9R Li (space group R-3m) by optB86b-vdW -> volume 20 Å³/atom; vs expt.: volume = 21.06 Å³/atom (20 K, diffraction)